Formula	Space group	Case	expt.	Functional	Remark	Result
tetragonal Cs2 I6 Pd1(100) surface	I4/mmm	thickness t = 13.8 Å	-	PBE	-	surface energy 0.1 J/m²
tetragonal germanium monoarsenide(100) surface	-	thickness t = 5.6 Å	-	WC	doubtful: it includes the strain energy of another functional's geometry	surface energy 0.7 J/m²
monoclinic Ag1 P1 S3(010) surface	C2/m	thickness t = 13.5 Å	-	HSE06@PBE	-	theoretical smallest direct gap 2.780 eV
orthorhombic Cd1 Mg1 Te3 Zn1	Imm2	-	-	r2SCAN	-	hole mass (harmonic mean over directions) 0.297 m_e; highest zone-centre vibration of the computed cell 275.6 cm⁻¹
rhombohedral ordered Al0.5Ga0.5InO3	R3	-	-	PBE	-	longitudinal speed of sound in a polycrystal 6.506 km/s; transverse speed of sound in a polycrystal 3.558 km/s; elastic Debye temperature 529.3 K
cubic Co3 Fe1(111) surface	Pm-3m	thickness t = 8.0 Å	-	LDA	-	theoretical band gap 0.0 eV
Zn3SSeTe	P3m1	(11-20) surface, 4.1 Å film	-	PBE0@PBE	-	ionization energy 6.8 eV
monoclinic Al2 In2 O1 S5(100) surface	C2	thickness t = 9.1 Å	-	PBE	-	ionization energy 5.7 eV
orthorhombic C1 Ge3 Si4	Amm2	neutral fluorine interstitial (F_i), simulation box of 32 atoms	-	LDA	-	density of states within about 0.4 eV of the Fermi level 0.169 states/eV per atom
Cl2 Cu2 P2 W1	-	neutral chlorine vacancy (VCl) in a sheet, simulation box of 28 atoms	-	r2SCAN+rVV10	-	net spin moment of the cell 1 μB; largest spin moment on one atom 0.334 μB
monoclinic ordered BiSbS1.5TeSe0.5	Cm	-	-	PBE+D3(BJ)	-	energy of mixing from Bi2Sb2S3Te3 and Bi2Sb2S3Se3 in the Cm structure -3.866 meV/atom
monoclinic Ni3 Sn4	C2/m	-	volume = 17.86 Å³/atom (diffraction)	SevenNet-0 (machine-learned potential)	-	volume 18 Å³ per atom